Crystal; Symmetry; System; measured; Method; Remark; Result
Mg4PdAg2; No. 166; -; -; rev-vdW-DF2; -; DOS near EF (about ±0.2 eV) 0.377 states/eV per atom
Mg2BeCdS4; R3m; -; -; PBEsol; -; K0 64 GPa
Ag3CuAl2; No. 156; -; -; PBEsol; -; "ab-plane electron-phonon resistivity at 300 K 8.790 micro-ohm cm; total EPC strength λ 0.287; electron mean free path at 300 K 15.89 nm"
BiInSb2Se6; No. 160; -; -; r²SCAN+D3(BJ); -; "ρ 6.371 g/cm^3; mean NN distance 2.807 Å; unit cell dimension a 4.042 Å; cell parameter along the c axis 57.52 Å; average Se-site bond length (first coordination sphere) 2.882 Å"
Ti3C2Ge; No. 194; (0001) biaxial strain, ε∥ = +1.6%, ε⊥ = 0; "unstrained Ti3C2Ge (312 MAX phase, P63/mmc): resistivity = 28 μΩ cm (300 K); unstrained Ti3C2Ge (P63/mmc): resistivity = 28.6 μΩ cm (ceramic)"; r²SCAN; -; "ab-plane electron-phonon resistivity at 300 K 17.21 micro-ohm cm; phonon-induced electrical resistivity in the c direction at 300 K 23.93 micro-ohm cm; total EPC strength λ 0.289; electron mean free path at 300 K 8.872 nm"
tausonite (strontium titanium oxide); -; sheared by +2.25% between the [110] and [001] axes; -; r²SCAN; -; "energy relative to the unstrained structure 2.309 meV per atom; tangential stress 2.750 GPa"
SeICl; No. 1; -; -; LAK; -; calculated bandgap 1.34 eV
GeSi3O8; C2/m; -; -; PBEsol; -; calculated minimum direct band gap 3.849 eV
Mg3Hf2TiIr3Ga3; No. 44; -; -; rev-vdW-DF2; doubtful; hole conductivity effective mass (directional harmonic mean) 0.552 m_e
La3AlC; Pm-3m; -; -; r²SCAN; without LO-TO splitting; highest-frequency Γ mode without LO–TO splitting 137 cm^-1
ordered In0.6Ga0.4P0.4Sb0.6; No. 5; (010)-plane biaxial strain: -0.8%; -; r²SCAN; -; calculated minimum direct band gap 0.542 eV
MgLaNi2P2; No. 164; (11-20)-plane biaxial strain: -0.5%; -; LDA; -; "DOS near EF (about ±0.2 eV) 0.455 states/eV per atom; energy relative to the unstrained structure 0.571 meV per atom; average in-plane stress (σxx + σyy)/2 (tensile > 0) -1.213 GPa"
ordered NaZnP0.5As0.5; No. 187; -; -; r²SCAN; -; calculated bandgap 1.21 eV
Au2As; Fm-3m; -; -; r²SCAN; -; volume per atom 20.2 Å^3/atom
YZrInGa; F-43m; -; -; PBEsol+SOC; -; DOS near EF (about ±0.2 eV) 1.181 states/eV per atom
V2Au; No. 12; under uniaxial strain of -0.8% in the [001] direction; -; r²SCAN; -; minimum optical phonon frequency ω_min at the Γ point (imaginary modes negative) 94.98 cm^-1
hexagonal diamond Si; P63/mmc; +2% biaxial strain in the (11-20) plane; unstrained Si (4-layer polytype, P63/mmc): band gap = 1.2 eV (optical transmission); CAM-B3LYP; -; calculated bandgap 3.64 eV
NiYScSiO6; No. 146; -; -; r²SCAN; -; calculated bandgap 3.10 eV
Pt7Ni2; No. 162; under 2.5 GPa pressure; -; r²SCAN; -; "DOS near EF (about ±0.2 eV) 0.873 states/eV per atom; spin polarisation near the Fermi level -27.96 %; largest atomic spin magnetic moment 1.216 μ_B"
wurtzite indium(III) antimonide; -; (0001)-plane biaxial strain: -3%; unstrained InSb (cubic, F-43m): band gap = 0.18 eV (300 K); TASK; -; calculated minimum direct band gap 0.351 eV
NaCuC2; No. 123; -; -; vdW-DF3-opt2; without LO-TO splitting; highest-frequency Γ mode without LO–TO splitting 1976 cm^-1
KRhF6; No. 148; under 15 GPa pressure; KRhF6 (R-3) at ambient pressure: a = 7.406, c = 7.271 Å (single crystal, 158 K, single-crystal XRD); r²SCAN; -; "unit cell dimension a 6.789 Å; cell parameter along the c axis 6.531 Å; ρ 4.891 g/cm^3; mean NN distance 1.937 Å; min. Rh–1NN distance 1.849 Å; d_max from Rh to its first coordination shell 1.849 Å"
MgAg2SbS4; I-42m; -; -; r²SCAN; -; volume per atom 24.5 Å^3/atom
In2LuAlS6; R3; -; -; r²SCAN; -; "unit cell dimension a 6.483 Å; cell parameter along the c axis 17.55 Å; ρ 4.865 g/cm^3; mean NN distance 2.481 Å; average bond length from S to its 4 closest atoms 2.601 Å"